[HSE06 hybrid DFT] scheelite-type barium molybdate (remark: without LO-TO splitting): maximum zone-center phonon frequency (no LO-TO splitting) = 937 cm⁻¹; vs observed: highest zone-centre phonon = 892 cm⁻¹ (spontaneous Raman)